Calculated properties

| Crystal | Symmetry | Case | measured | Theory | Result |
|---|---|---|---|---|---|
| delta-AuSn | P63/mmc | +2% biaxial strain in the (10-10) plane | unstrained AuSn (P63/mmc): volume 22.35 Å³/atom (diffraction) | GGA-PBEsol | atomic volume 23 Å³/atom |
| SbAlSe₂Te | R3m, rhombohedral | constrained to the SbScSe₂Te lattice | - | PBE+D3(BJ) | K_0 28 GPa |